{"compound": "orthorhombic CdCu₃S₃Se", "space_group": "Amm2", "method": "PET-MAD-S 1.6 (machine-learned potential)", "arithmetic mean of the Voigt and Reuss shear moduli [GPa]": 14.10, "Young's modulus E in the Hill approximation [GPa]": 39.76, "Poisson's ratio (Voigt–Reuss–Hill average)": 0.410, "polycrystalline longitudinal elastic wave velocity vl [km/s]": 4.274, "vt (polycrystal) [km/s]": 1.669, "Debye characteristic temperature from elastic data [K]": 208.9}
{"compound": "tetragonal Al₅CuW₂", "space_group": "P4/mmm", "system": "biaxial ε∥ = -0.8%, (110) plane", "method": "PET-MAD-S 1.6 (machine-learned potential)", "strain energy per atom [meV atom⁻¹]": 2.396, "average in-plane stress (tensile positive) [GPa]": -3.282}
{"compound": "InScAsI", "space_group": "P-6m2", "method": "rev-vdW-DF2", "formation enthalpy [eV per atom]": -0.67}
{"compound": "rhombohedral Ga₂In₅Sb₇", "space_group": "R3m", "method": "PBE", "formation enthalpy [eV per atom]": -0.12}
{"compound": "trigonal S₂Se₃Te₃Zr₄", "space_group": "P3m1", "method": "r²SCAN+rVV10", "remark": "without LO-TO splitting", "top zone-centre optical mode [cm⁻¹]": 315}
{"compound": "La2ScAlO6", "space_group": "P4/mmm", "system": "on the lattice of La2FeAlO6", "method": "PBE", "computed minimum direct band gap [eV]": 3.174}
{"compound": "trigonal Al₃Ga₅N₈", "space_group": "P3m1", "method": "MACE-MPA-0 (machine-learned potential)", "volume per atom [Å³/atom]": 11.3}
{"compound": "cubic Li₂S", "method": "HSE06@PBE", "computed minimum direct band gap [eV]": 5.263}
{"compound": "cubic O₃SrTi", "space_group": "Pm-3m", "method": "PBEsol", "lowest zone-center optical phonon frequency (negative if imaginary) [cm⁻¹]": -70.11}
{"compound": "orthorhombic BaSeTe", "space_group": "Fmmm", "system": "biaxial ε∥ = +0.5%, (010) plane", "method": "PBEsol", "volume per atom [Å³/atom]": 34.4}
{"compound": "anatase O₂Ti", "measured": "volume 11.36 Å³/atom (diffraction)", "method": "PBE", "volume per atom [Å³/atom]": 11.7}
{"compound": "LuNbO4", "space_group": "P2/c", "method": "PBEsol", "volume per atom [Å³/atom]": 11.6}
{"compound": "matlockite-type BrFSr", "space_group": "P4/nmm", "method": "WC", "remark": "doubtful", "directionally averaged hole effective mass (harmonic mean) [mₑ]": 1.099}
{"compound": "trigonal AlInSb₂", "space_group": "P3m1", "system": "at the lattice parameters of GaAlSb₂", "method": "PBEsol", "remark": "without LO-TO splitting", "top zone-centre optical mode [cm⁻¹]": 337}
{"compound": "rhombohedral AlBN₂", "space_group": "R3m", "system": "biaxial ε∥ = +1%, (0001) plane", "method": "PBE", "computed bandgap energy [eV]": 3.22}
{"compound": "cubic InLi₂Pb", "space_group": "Fm-3m", "method": "LDA", "remark": "doubtful", "DOS near EF (about ±0.2 eV) [states/eV per atom]": 0.406, "avg. Fermi velocity vF [10⁵ m/s]": 10.26}
{"compound": "TaNbCN", "space_group": "P3m1", "method": "PBEsol", "DOS near EF (about ±0.2 eV) [states/eV per atom]": 0.406, "avg. Fermi velocity vF [10⁵ m/s]": 4.562}
{"compound": "trigonal Au₂BiPd", "space_group": "P3m1", "system": "at a pressure of 8 GPa", "method": "MACE-MPA-0 (machine-learned potential)", "volume per atom [Å³/atom]": 19.3}
{"compound": "monoclinic CHfNZr", "space_group": "P2/m", "system": "P2/m configuration 2 prior to optimization", "method": "PBEsol", "volume per atom [Å³/atom]": 12.0}
{"compound": "LiSr4Mg", "space_group": "I422", "system": "+1.5% biaxial strain in the (100) plane", "method": "PBEsol", "DOS near EF (about ±0.2 eV) [states/eV per atom]": 1.127, "strain energy per atom [meV atom⁻¹]": 0.798, "average in-plane stress (tensile positive) [GPa]": 0.219}
{"compound": "hexagonal ReSe₄V", "space_group": "P-6m2", "method": "PBE+D3(BJ)", "D_calc [g/cm³]": 8.056, "mean nearest-neighbour (NN) spacing [Å]": 2.495, "a-axis lattice constant [Å]": 3.296, "c [Å]": 12.12, "average distance from the V site to its 6 nearest neighbors [Å]": 2.471}
{"compound": "orthorhombic LiNb₂O₆Sr", "space_group": "Cmmm", "method": "MACE-MPA-0 (machine-learned potential)", "lowest zone-center optical phonon frequency (negative if imaginary) [cm⁻¹]": -243.8}
{"compound": "MoTe₂", "system": "2D slab, uniaxially strained by +4.8% along a shortest lattice vector", "method": "PBE", "lowest zone-center optical phonon frequency (negative if imaginary) [cm⁻¹]": 108.8}
{"compound": "hexagonal Mo₂NbSe₈W", "space_group": "P-6m2", "system": "-1.5% strain applied along the [1-100] axis", "method": "r²SCAN+rVV10", "volume per atom [Å³/atom]": 20.9}
{"compound": "trigonal Ge₂S₅SbSc", "space_group": "P3m1", "method": "PBE", "remark": "doubtful", "electron effective mass m* [mₑ]": 0.76}
{"compound": "AuCuSn2", "space_group": "P-3m1", "method": "PBEsol", "remark": "without LO-TO splitting", "top zone-centre optical mode [cm⁻¹]": 210}
{"compound": "monoclinic CrHf₃N₄", "space_group": "C2/m", "method": "PBEsol", "DOS near EF (about ±0.2 eV) [states/eV per atom]": 0.259, "near-EF spin polarization [%]": -53.10, "maximum site-projected spin moment [μB]": 0.924}
{"compound": "monoclinic Al₃Ga₃In₂N₈", "space_group": "Pm", "system": "biaxial ε∥ = -3%, (001) plane", "method": "r2SCAN", "electron effective mass m* [mₑ]": 0.23}
{"compound": "tetragonal CrFeGa₂", "space_group": "P4/mmm", "system": "+2.4% [110] uniaxial strain, lateral dimensions fixed", "method": "MACE-MPA-0 (machine-learned potential)", "strain energy per atom [meV atom⁻¹]": 4.221, "σ (uniaxial, tension positive) [GPa]": 4.015}
{"compound": "MgZn2O3", "space_group": "P3m1", "system": "-1% uniaxial strain along [1-100]", "method": "rigid-ion Morse (force field)", "strain energy per atom [meV atom⁻¹]": 0.352, "σ (uniaxial, tension positive) [GPa]": -0.949}
{"compound": "ZrPt2Se6", "space_group": "P-3m1", "system": "-2% uniaxial strain along [1-100]", "method": "PBE+D3(BJ)", "volume per atom [Å³/atom]": 21.3}
{"compound": "trigonal Si₅Sn", "space_group": "P3m1", "method": "SevenNet-l3i5 (machine-learned potential)", "volume per atom [Å³/atom]": 22.7}